{"compound": "InAl2As3", "space_group": "I-4m2", "method": "LAK", "calculated direct band gap [eV]": 2.069}
{"compound": "trigonal Ga3P2As", "space_group": "P3m1, trigonal", "system": "under an applied pressure of 2 GPa", "method": "PBE", "calculated direct band gap [eV]": 1.477}
{"compound": "monoclinic Li6NbAsO8", "space_group": "P2, monoclinic", "method": "HSE06@PBE", "calculated direct band gap [eV]": 5.397}
{"compound": "trigonal Zn3In2S6", "space_group": "P3m1, trigonal", "system": "+2.25% strain applied along the [1-100] axis", "method": "HSE06", "calculated direct band gap [eV]": 0.841, "experiment": "unstrained Zn3In2S6 (P3m1): band gap = 2.8 eV (optical absorption)"}
{"compound": "4H-tin disulfide", "space_group": "P63mc, hexagonal", "method": "HSE06@PBE", "calculated direct band gap [eV]": 2.196, "experiment": "SnS2 (CdI2 type (C6), P-3m1): smallest direct gap = 2.88 eV (direct transition, optical absorption)"}
{"compound": "3C-silicon carbide", "system": "+2% biaxial strain parallel to (111), zero out-of-plane strain", "method": "HSE06@PBE", "calculated direct band gap [eV]": 5.577, "experiment": "unstrained SiC (3C, F-43m): smallest direct gap = 5.8 eV (X5v-X1c critical point transition, assigned with band calculation, reflectivity)"}
{"compound": "trigonal MgCd2S2Se", "space_group": "P3m1, trigonal", "method": "HSE06", "calculated direct band gap [eV]": 2.428}
{"compound": "β-NaFeO2-type magnesium silicon nitride", "system": "+2.4% biaxial strain parallel to (010), zero out-of-plane strain", "method": "PBE+D3(BJ)", "calculated direct band gap [eV]": 4.164, "experiment": "MgSiN2 (Pna21): smallest direct gap = 6.35 eV (film, optical transmittance)"}
{"compound": "monoclinic Ge4SSe2Te", "space_group": "Pm, monoclinic", "system": "-1.5% strain applied along the [100] axis", "method": "LDA", "calculated direct band gap [eV]": 0.738}
{"compound": "monoclinic HfGeSiN4", "space_group": "Cm, monoclinic", "system": "+2.4% isotropic strain within the (001) plane", "method": "r2SCAN", "calculated direct band gap [eV]": 1.675}
{"compound": "GeSi2", "space_group": "C2/m", "system": "+3% biaxial strain in the (001) plane", "method": "PBE+rVV10L", "remark": "doubtful: the gap is so narrow that the bands may be crossed or inverted", "calculated direct band gap [eV]": 0.842}
{"compound": "monoclinic Sn2Ge2SeTe3", "space_group": "Cm, monoclinic", "system": "-1.5% strain applied along the [001] axis", "method": "PBEsol", "calculated direct band gap [eV]": 0.410}
{"compound": "tetragonal LiAlSn2P4", "space_group": "I-4, tetragonal", "method": "HSE06@PBE", "calculated direct band gap [eV]": 1.827}
{"compound": "rhombohedral SiGe", "space_group": "R-3m, rhombohedral", "system": "+0.5% strain applied along the [0001] axis", "method": "HSE06@PBE", "calculated direct band gap [eV]": 1.625}
{"compound": "cubic BaTiO3", "space_group": "Pm-3m", "system": "-3.6% uniaxial strain along [111]", "method": "GW (G0W0@PBE)", "calculated direct band gap [eV]": 2.917, "experiment": "unstrained BaTiO3 (Pm-3m): band gap = 3.41 eV (thermal gap from high-temperature equilibrium conductivity (above 600 C), conductivity minimum vs PO2)"}
{"compound": "trigonal Li2PbMgP2O8", "space_group": "P-3, trigonal", "system": "-0.8% strain applied along the [11-20] axis", "method": "HSE06@PBE", "calculated direct band gap [eV]": 6.458}
{"compound": "monoclinic indium disilicate", "space_group": "C2/m, monoclinic", "method": "GW (G0W0@PBE)", "calculated direct band gap [eV]": 5.017}
{"compound": "rhombohedral ScInO3", "space_group": "R3c, rhombohedral", "method": "PBE", "calculated direct band gap [eV]": 2.584}
{"compound": "cubic tungsten trioxide", "space_group": "Pm-3m, cubic", "system": "+0.75% isotropic strain within the (110) plane", "method": "GW (G0W0@PBE)", "calculated direct band gap [eV]": 2.012, "experiment": "unstrained WO3 (P21/c): smallest direct gap = 3.5 eV (direct optical gap, photoelectrochemical)"}
{"compound": "trigonal potassium aluminum molybdate", "space_group": "P-3m1, trigonal", "system": "under an applied pressure of 4.5 GPa", "method": "HSE06@PBE", "calculated direct band gap [eV]": 5.747}
{"compound": "Zr3N2O3", "space_group": "Cmcm", "system": "+2.4% biaxial strain in the (001) plane", "method": "PBE0@PBE", "calculated direct band gap [eV]": 5.169}
{"compound": "hexagonal lithium nitride", "space_group": "P6/mmm, hexagonal", "method": "GW (G0W0@PBE)", "calculated direct band gap [eV]": 2.004}
{"compound": "orthorhombic NaCs3H4", "space_group": "Pmmm, orthorhombic", "method": "HSE06@PBE", "calculated direct band gap [eV]": 2.555}
{"compound": "orthorhombic strontium zirconate", "space_group": "Pnma, orthorhombic", "system": "-3% strain applied along the [010] axis", "method": "PBEsol", "calculated direct band gap [eV]": 3.755}